DFT results

[optB88-vdW] TaNb₂ReS₈ (P2/m, no. 10): theoretical band gap = 0.00 eV
[GGA-PBE] CoPd (R3̄m, no. 166), biaxially strained by +0.75% in the (101̄0) plane: density of states within about 0.2 eV of the Fermi level = 1.190 states/eV per atom, mean Fermi velocity = 3.344 10⁵ m/s, spin polarisation near the Fermi level = -75.86 %, largest spin moment on one atom = 1.940 μB, energy relative to the unstrained cell = 1.478 meV/atom, mean in-plane stress, positive in tension = 2.250 GPa [expt.: unstrained CoPd (phase not stated): ordered moment = 1.97 μB (for Co, neutron diffraction)]
[MACE-MPA-0 (machine-learned potential)] LaIn2Sn (P4/mmm), +0.5% biaxial strain in the (110) plane: volume = 27.7 Å³/atom
[GGA-PBE] BaCd₂P₂ (P3̄m1, no. 164), biaxially strained by +1% in the (112̄0) plane: hole mass (harmonic mean over directions) = 0.164 m_e, energy relative to the unstrained cell = 1.640 meV/atom, mean in-plane stress, positive in tension = 1.037 GPa
[GGA-PBE] CrTaC₂ (R3̄m, no. 166), alternating spin-up and spin-down (0001) planes: magnetic moment = 0.00 μB/atom
[LDA] Cs₂NaYCl₆ (dicesium sodium yttrium hexachloride) (P4/mmm, no. 123), P4/mmm chemical order, 67% hetero-pairs: volume = 28.2 Å³/atom [expt.: Cs2NaYCl6 (Fm-3m): volume = 30.97 Å³/atom (diffraction)]
[SevenNet-0 (machine-learned potential)] GaAl₅ (C2/m, no. 12): formation energy = 0.01 eV/atom
[PBE+U] SrMn₂Sn₂O₇ (Cmcm, no. 63): formation energy = -2.16 eV/atom
[GGA-PBEsol] wurtzite cadmium(II) sulfide, biaxially strained by +1.2% in the (0001) plane (remark: doubtful): static dielectric constant = 9.8 [expt.: unstrained CdS (hexagonal, P63mc): static permittivity = 8.9 (single crystal)]
[LAK] NaLaHfZrO₆ (F4̄3m, no. 216), with the lattice vectors of NaLaHfTiO₆ (remark: doubtful): electron effective mass = 2.10 m_e
[r²SCAN] pyrochlore lutetium dititanate: theoretical smallest direct gap = 2.997 eV
[PET-MAD-S 1.6 (machine-learned potential)] CsCuTiN₂ (P4̄m2, no. 115): elastic constant C11 = 170.9 GPa, elastic constant C12 = 77.83 GPa, elastic constant C13 = 29.88 GPa, elastic constant C33 = 115.4 GPa, elastic constant C44 = -2.57 GPa
[GGA-PBE] AuCu₃Sn₄ (P2/m, no. 10), biaxially strained by +0.8% in the (001) plane: longest distance from Au to its first shell of neighbours = 2.865 Å, strain normal to the (001) plane = -1.066 %
[GGA-PBEsol] MgCdZn2S4 (P3m1), +3% uniaxial strain along [0001], other dimensions held (remark: without LO-TO splitting): highest zone-center phonon = 361 cm-1
[MACE-MPA-0 (machine-learned potential)] Ni₇Si₄ (P6̄m2, no. 187) (remark: without LO-TO splitting): highest zone-center phonon = 399 cm-1
[GGA-PBEsol] Zr₆AlSiC₄ (P6̄m2, no. 187): formation energy = -0.86 eV/atom
[GGA-PBE] β-YDS, under uniaxial strain of +0.5% in the [001] direction: longest distance from Si to its first shell of neighbours = 1.649 Å, mean transverse strain = -0.165 %
[r²SCAN] Rb₅AgTe₃ (P6̄2m, no. 189), 2 GPa: lattice constant a = 9.450 Å, lattice constant c = 4.808 Å, density = 4.099 g/cm³, mean distance to the nearest neighbour = 3.186 Å, shortest distance from Te to its first shell of neighbours = 2.767 Å, longest distance from Te to its first shell of neighbours = 2.767 Å
[rSCAN] WS₂ (tungsten disulphide), 2D form (remark: without LO-TO splitting): highest zone-center phonon = 439 cm-1
[GGA-PBEsol] C40 tantalum disilicide, biaxially strained by -2.25% in the (112̄0) plane: volume = 13.8 Å³/atom [expt.: unstrained TaSi2 (P6422): volume = 14.47 Å³/atom (diffraction)]
[rigid-ion Morse (force field)] Mg₂Co₃O₅ (Imm2, no. 44): shear modulus (Hill average) = 31.69 GPa, Young's modulus (Hill average) = 87.36 GPa, Poisson's ratio (Hill average) = 0.378, longitudinal speed of sound in a polycrystal = 6.204 km/s, transverse speed of sound in a polycrystal = 2.745 km/s, elastic Debye temperature = 402.2 K
[WC] Zn₄Se₃O (Cm, no. 8), with the lattice vectors of Zn₄S₃O: theoretical smallest direct gap = 0.168 eV
[SevenNet-0 (machine-learned potential)] HgTaO₃ (Pm3̄m, no. 221): bulk modulus = 175 GPa
[GGA-PBE] NiFe (P2/m), +0.75% shear strain between [100] and [010]: density of states within about 0.2 eV of the Fermi level = 0.815 states/eV per atom, spin polarisation near the Fermi level = -60.00 %, largest spin moment on one atom = 2.651 μB, energy relative to the unstrained cell = 0.177 meV/atom, shear stress = 0.665 GPa [expt.: unstrained Fe0.5Ni0.5 (alloy, Fm-3m): ordered moment = 2.6 μB (for Fe, neutron diffraction and magnetometry)]